Simulation summary

[GGA-PBE] TiZrSr2O6 (Fm-3m, #225): volume = 13.4 Å³ per atom
[GGA-PBE] PbTiO3 (lead(II) titanate) (Amm2, #38): volume = 13.0 Å³ per atom [experiment: PbTiO3 (P4mm): volume = 12.63 Å³/atom (diffraction)]
[LDA] Sn2TiS2Se4 (P3m1, #156), [11-20] axis strained uniaxially by +1%: volume = 22.3 Å³ per atom
[GGA-PBEsol] wurtzite CdS (P63mc): volume = 24.8 Å³ per atom [experiment: volume = 25.12 Å³/atom (diffraction)]
[PET-OMat-S (machine-learned potential)] FeRuTe2Se2 (P2/m, #10), (100) biaxial strain, ε = +0.5%: volume = 20.2 Å³ per atom
[PBE+D3(BJ)] LiAlF4 (lithium aluminum tetrafluoride) (R-3m, #166): volume = 9.7 Å³ per atom
[r²SCAN] rock-salt KCl (Fm-3m), at 1 GPa: volume = 29.7 Å³ per atom [experiment: KCl (Fm-3m) at ambient pressure: volume = 30.94 Å³/atom (diffraction)]
[PET-OMat-S (machine-learned potential)] AlRu2Mn (I4/mmm, #139), (001) biaxial strain, ε = -2%: volume = 13.0 Å³ per atom
[GGA-PBE] Ge2ZrTiO6 (Fm-3m, #225): volume = 12.8 Å³ per atom
[LDA] MgHg4SeTe4 (I-4, #82), [110] axis strained uniaxially by +0.75%: volume = 32.6 Å³ per atom
[GGA-PBEsol] bcc elemental sodium: volume = 36.3 Å³ per atom [experiment: volume = 37.71 Å³/atom (5 K, diffraction)]
[GGA-PBEsol] Sn2Ag3Ni3 (Pmm2, #25): volume = 15.3 Å³ per atom
[GGA-PBEsol] HgCdSeTe (R3m, #160), [0001] axis strained uniaxially by -0.5%: volume = 31.5 Å³ per atom
[GGA-PBE] InAuTe2 (R-3m, #166): volume = 27.5 Å³ per atom
[GGA-PBE] Ni3Fe2 (I4/mmm, #139): volume = 11.2 Å³ per atom
[GGA-PBEsol] ZnSiN2 (zinc silicon nitride) (R3m, #160), 5 GPa: volume = 10.2 Å³ per atom
[vdW-DF-C09] TiOS (Cmmm, #65): volume = 14.0 Å³ per atom
[PET-OMAD-S (machine-learned potential)] CuAu-ordered Ga2PAs (P-4m2, #115), (001) biaxial strain, ε = +0.5%: volume = 21.5 Å³ per atom
[PBEsol+D3] SnMgO2 (P4mm), at 8 GPa (remark: doubtful: it relaxed to a cell whose proportions differ from the given one's by over 8%): volume = 13.9 Å³ per atom
[MACE-MPA-0 (machine-learned potential)] Ti2SnBa3O9 (P4/mmm, #123): volume = 13.6 Å³ per atom
[PET-OMAD-S (machine-learned potential)] TaTiC2 (P2/m, #10): volume = 10.4 Å³ per atom
[GFN1-xTB (tight binding)] In2Ga2P3As (R3m), +3% uniaxial strain along [0001]: volume = 24.7 Å³ per atom
[GGA-PBE] Ag2SeP (R-3m), at 7.5 GPa: volume = 18.1 Å³ per atom
[SevenNet-0 (machine-learned potential)] ZnIn2O4 (zinc indate) (Pnma, #62), 3 GPa: volume = 13.0 Å³ per atom
[PET-MAD-S 1.6 (machine-learned potential)] V7Ta3Ge6 (P-62m, #189): volume = 14.6 Å³ per atom
[GGA-PBEsol] MgZnSnO4 (Imma), +1% biaxial strain in the (001) plane: volume = 11.8 Å³ per atom
[SevenNet-0+D3(BJ) (machine-learned potential)] ilmenite potassium metaantimonate: volume = 15.6 Å³ per atom [experiment: volume = 15.11 Å³/atom (diffraction)]
[GGA-PBEsol] GaIn2P2As (Imm2, #44): volume = 24.4 Å³ per atom
[PET-OMat-S (machine-learned potential)] TiV2NbSi8 (Pmm2), +1% biaxial strain in the (001) plane: volume = 14.1 Å³ per atom
[GGA-PBE] cubic BaTiO3 (Pm-3m): volume = 13.0 Å³ per atom [experiment: volume = 12.86 Å³/atom (diffraction)]
[GGA-PBEsol] TlAgTe2 (I-4m2, #119): volume = 28.1 Å³ per atom [experiment: volume = 29.23 Å³/atom (diffraction)]
[r²SCAN] Sn3Ge4Te7 (C2/m, #12): volume = 29.0 Å³ per atom